Simulation summary

Task: estimate the PBE result for HfN₄TaZr₂ (space group #187).
Answer: computed bandgap 0.00 eV

Task: estimate the PBEsol result for rock-salt CaTe (biaxial ε_∥ = -1%, (111) plane).
Answer: isotropic aggregate V_P 4.142 km s⁻¹, aggregate shear-wave velocity V_S 2.408 km s⁻¹ and Debye temperature from elastic wave velocities 253.9 K

Q: What does r2SCAN give for NaTaN2 (space group R-3m)?
A: The V/N is 11.9 Å3/atom.

Task: estimate the GFN1-xTB (tight binding) result for InP (uniaxial strain ε = +1.2% along [111]).
Answer: V/N 26.8 Å3/atom
Experiment gives unstrained InP (F-43m) a volume of 25.41 Å³/atom (diffraction).

Q: What does bond-order (force field) give for Cd2TeSe (space group P-4m2)?
A: The V/N is 30.6 Å3/atom.

Q: What does r2SCAN give for wurtzite MgO (space group P63mc) (on the lattice of ZnO)?
A: The directional harmonic mean hole mass ⟨1/m_h*⟩⁻¹ is 1.155 m0.

Task: estimate the PBEsol result for B2 RuGa (space group Pm-3m).
Answer: electron-phonon interaction constant lambda 0.568 and electronic MFP λ_e (T = 300 K) 5.584 nm

Q: What does MACE-MPA-0 (machine-learned potential) give for L11 PtCu (space group R-3m) (at 15 GPa)?
A: The V/N is 13.1 Å3/atom.